GGA-PBEsol run on Mo1 O8 V3 [No. 12], +0.75% equibiaxial strain in (001) finished: theoretical band gap = 0.0 eV
PET-OMat-S (machine-learned potential) run on C2 Si1 Ta1 [No. 6] finished: bulk modulus B_0 = 195 GPa
TPSS run on Al2 Cu1 Ni1 [No. 123] finished: electronic DOS in a window of about ±0.2 eV centered on the Fermi energy = 0.234 states/eV per atom
DFT-LDA run on N1 Sn1 [No. 225] finished: cell volume per atom = 14 Å3/atom
AM05 run on N4 Nb2 Ta1 Zr1 [No. 187], uniaxial strain ε = -1.5% along [0001] finished: electronic DOS in a window of about ±0.2 eV centered on the Fermi energy = 0.233 states/eV per atom
DFT-LDA run on Ba1 Ga1 Mg14 [No. 38], +1% equibiaxial strain in (010) finished: electronic DOS in a window of about ±0.4 eV centered on the Fermi energy = 0.482 states/eV per atom, strain energy per atom = 0.900 meV atom⁻¹, average of the two in-plane principal stresses (tension taken as positive) = 0.504 GPa
PET-OMat-S+D3(BJ) (machine-learned potential) run on KLaO2 [R-3m] (remark: without LO-TO splitting) finished: highest-frequency Γ mode without LO–TO splitting = 413 cm⁻¹
DFT-LDA run on ordered Cd0.5Zn0.5S [No. 160] finished: ΔE vs. P-4m2 order = 13.44 meV atom⁻¹
rev-vdW-DF2 run on Al1 C3 W4 [No. 194] finished: electronic DOS in a window of about ±0.4 eV centered on the Fermi energy = 0.570 states/eV per atom
GGA-PBE run on Co3 Ge2 Pd1 Si2 [No. 6] finished: electronic DOS in a window of about ±0.2 eV centered on the Fermi energy = 0.401 states/eV per atom
GGA-PBE run on neodymium oxytelluride (Nd2O2Te) [No. 164] finished: electronic DOS in a window of about ±0.2 eV centered on the Fermi energy = 4.833 states/eV per atom, near-E_F spin polarization = 99.55 %, largest single-site spin moment (m_max) = 3.038 μ_B
GGA-PBEsol run on Bi1 Li6 P1 [No. 187], -1.5% equibiaxial strain in (0001) finished: strain energy per atom = 2.595 meV atom⁻¹, average of the two in-plane principal stresses (tension taken as positive) = -1.628 GPa
GGA-PBEsol run on Mo3 S4 Se2, 2D form finished: lattice parameter along the a axis = 3.182 Å, unit-cell edge length b = 16.50 Å, average nearest-neighbor distance ⟨d_NN⟩ = 2.416 Å, thickness t measured between outermost atomic centres = 3.458 Å
LDA+U run on rutile (titanium dioxide) finished: cell volume per atom = 10 Å3/atom; vs observed: volume = 10.41 Å³/atom (diffraction)
SevenNet-l3i5 (machine-learned potential) run on Mg2 O8 Ti3 [No. 186], uniaxial strain ε = +0.75% along [0001] finished: cell volume per atom = 11 Å3/atom
CHGNet 0.3.0 (machine-learned potential) run on SiC [P63/mmc], +2% uniaxial strain along [11-20] (remark: without LO-TO splitting) finished: highest-frequency Γ mode without LO–TO splitting = 652 cm⁻¹; vs observed: unstrained SiC (3-layer polytype, F-43m): highest zone-centre phonon = 795 cm⁻¹ (Raman)
GGA-PBE run on Ag2 Cu1 Ir3 [No. 156] finished: crystal density = 15.63 g/cm^3, average nearest-neighbor distance ⟨d_NN⟩ = 2.715 Å, lattice parameter along the a axis = 2.756 Å, length of lattice vector c = 27.66 Å, ⟨d⟩ from the Ir site to its 12 NNs = 2.771 Å
r²SCAN run on TaMoS4, sheet, +1.6% biaxial strain in its plane finished: vacuum work function = 6.1 eV
GFN1-xTB (tight binding) run on ordered GaP0.5As0.5 [No. 156] finished: bulk modulus B_0 = 63 GPa
HSE run on Al2NP [P-6m2] finished: theoretical band gap = 1.5 eV
SevenNet-l3i5 (machine-learned potential) run on ZrMoNi6 [Pmm2] finished: lowest optical phonon frequency at Γ (imaginary shown as negative) = 96.62 cm⁻¹
PET-MAD-S 1.6 (machine-learned potential) run on cubic cesium lead bromide, -0.75% equibiaxial strain in (001) finished: strain energy per atom = 0.780 meV atom⁻¹, average of the two in-plane principal stresses (tension taken as positive) = -0.386 GPa
r²SCAN+rVV10 run on Ir1 Ni2 Pd1 Si4 [No. 6] (remark: doubtful: it includes the strain energy of another functional's geometry) finished: ΔE_f = -0.5 eV/atom
GGA-PBE run on rock-salt lanthanum arsenide [No. 225] finished: lattice parameter along the a axis = 6.195 Å, crystal density = 5.973 g/cm^3, average nearest-neighbor distance ⟨d_NN⟩ = 3.098 Å, smallest first-neighbour distance of lanthanum = 3.098 Å, maximum first-shell La–neighbour separation r_max = 3.098 Å; vs observed: a = 6.14 Å (rock salt)